Calculations on BaCdAsF in P4/nmm (with the lattice vectors of BaCdPF) with GGA-PBEsol yield a lowest zone-center optical phonon frequency (negative if imaginary) of 66.43 cm⁻¹.
Calculations on hcp Li (+3.6% (11-20) biaxial strain) with GGA-PBEsol (remark: without LO-TO splitting) yield a highest optical phonon frequency at Γ of 288 cm⁻¹.
With GGA-PBEsol, we obtain for SrCaScTcO6 in F-43m a mass per unit volume of 4.930 g/cm^3, a nearest-neighbor distance averaged over all atoms of 2.105 Å, an a-axis length of 7.904 Å and a mean distance between the technetium site and the 6 closest atoms of 1.918 Å.
Calculations on Hf3Zr4N7 in C2/m ((100)-plane biaxial strain: +3%, cell clamped out of plane) with GGA-PBE yield a density of states within about 0.4 eV of the Fermi energy of 0.348 states/eV per atom, an E_strained − E_unstrained of 36.70 meV/atom and a half-trace of the in-plane stress tensor (compression negative) of 15.61 GPa.
Calculations on Ti4Ga2CN in P-3m1 with GGA-PBEsol yield a ΔHf of -1.09 eV atom⁻¹.
With PET-OMat-S (machine-learned potential), we obtain for Sr2TiMnO6 in P4/mmm (remark: not the ground state) an incompressibility of 146 GPa.
Calculations on VMoN2 in P-3m1 (-3% (0001) biaxial strain) with LDA yield a density of states within about 0.2 eV of the Fermi energy of 0.431 states/eV per atom and a mean Fermi velocity ⟨vF⟩ of 5.458 10⁵ m/s.
Calculations on tetragonal TaRu (+3.6% strain applied along the [100] axis) with WC yield a volume per atom of 15.7 A^3/atom. Experimentally, unstrained TaRu (P4/mmm) has a volume of 15.96 Å³/atom (diffraction).
Calculations on CdMnTe2 in R3m (under 1.5 GPa) with GGA-PBE yield a net spin moment of 1.25 μB/atom.
Calculations on Ta2Nb2CN3 in P3m1 with GGA-PBE yield an a-axis length of 3.006 Å, a unit-cell edge length c of 11.09 Å, a mass per unit volume of 11.51 g/cm^3, a nearest-neighbor distance averaged over all atoms of 2.202 Å, a minimum first-shell distance around Ta of 2.192 Å and a d_max from Ta to its first coordination shell of 2.258 Å.
With PBE+D3(BJ), we obtain for W2MoS4Se2 in Cm (remark: doubtful) a conduction-band effective mass of 0.58 m₀.
With HSE, we obtain for HfSi2O6 in C222 (at 2 GPa) a calculated VBM–CBM gap of 6.68 eV.
With r2SCAN+rVV10, we obtain for PtSeTe in P3m1 (P3m1 order with 100% unlike pairs) a calculated VBM–CBM gap of 0.00 eV.
Calculations on a two-dimensional crystal of SnSe2 (in-plane strain: +0.5%, biaxial) with HSE06@PBE yield a calculated VBM–CBM gap of 1.42 eV.
Calculations on HfSnO4 in P-4m2 with PBE0@PBE yield a calculated VBM–CBM gap of 3.86 eV.
With PBE0, we obtain for MnPS3 in C2/m a calculated direct gap Eg,dir of 3.583 eV and a largest atomic spin magnetic moment of 4.445 Bohr magnetons. As measured, it has an optical gap of 3.0 eV (monoclinic) and an ordered moment of 4.43 μB (for Mn, by neutron diffraction).
With HSE06@PBE, we obtain for Al4PAs3 in Amm2 a calculated VBM–CBM gap of 1.98 eV.
Calculations on a two-dimensional crystal of WSe2 with revPBE yield an E_vac − E_CBM of 3.51 eV.
Calculations on CdGeS2 in I4/mcm with GGA-PBEsol yield a density of states within about 0.4 eV of the Fermi energy of 0.261 states/eV per atom.
Calculations on ScAlO3 in R32 (+2% strain along [0001], no Poisson relaxation) with GGA-PBEsol yield a nearest-neighbor distance averaged over all atoms of 1.969 Å, a minimum first-shell distance around O of 1.921 Å and a d_max from O to its first coordination shell of 2.022 Å.
Calculations on Hg6S2Se3Te in P3m1 with Stillinger-Weber (force field) yield a GH of 18.27 GPa, an E_VRH of 49.22 GPa, a second-order elastic constant C11 of 77.11 GPa, a second-order elastic constant C12 of 42.08 GPa, a second-order elastic constant C13 of 39.38 GPa and a second-order elastic constant C33 of 85.88 GPa.
With LDA, we obtain for beta-BiI in C2/m (+3% strain along [100], no Poisson relaxation) an E_strained − E_unstrained of 2.398 meV/atom and a stress along the uniaxial loading direction (positive for tension) of 0.620 GPa.
Calculations on NbN in P63mc with SevenNet-l3i5 (machine-learned potential) yield a relative energy E_rel vs. the P63/mmc (form 1) polymorph of 175.2 meV/atom.
Calculations on Bi2Te3 in C2/c with GGA-PBEsol yield a volume per atom of 33.1 A^3/atom. As measured, Bi2Te3 (R-3m) has a volume of 33.95 Å³/atom (diffraction).